Simulation summary

[r2SCAN] orthorhombic AgCNS (No. 58), biaxial ε∥ = -3%, (001) plane: volume = 20.0 Å³/atom; vs experiment: unstrained AgCNS (Pnnm): volume = 20.16 Å³/atom (diffraction)
[r2SCAN] V6N (P-31m): volume = 12.4 Å³/atom